Computed values

At the BEEF-vdW level, Ti2VIr2CoAl2 (space group I-4, no. 82) (remark: doubtful: it includes the strain energy of another functional's geometry) shows a heat of formation of -0.7 eV/atom. According to PET-OMat-S+D3(BJ) (machine-learned potential), antiperovskite Sr3GeO (space group Pnma, no. 62) (under uniaxial strain of +2.4% in the [010] direction) has a V/N of 26 Å3/atom. Experimentally, unstrained Sr3GeO (Pnma) has a volume of 25.73 Å³/atom (diffraction). According to HSE03, Pd8InSn2 (space group C2/m) has a V/N of 16 Å3/atom. At the DFT (PBEsol) level, Cs2LiCrF6 (space group P-3m1, no. 164) shows a ρ of 4.371 g/cm^3, a nearest-neighbor distance averaged over all atoms of 2.161 Å, an a-axis lattice constant of 6.165 Å, a lattice constant c of 5.064 Å and a ⟨d⟩ from the Cr site to its 6 NNs of 1.912 Å. Experimentally, it has a = 6.248, c = 5.106 Å (2L elpasolite, Cs2LiGaF6 type).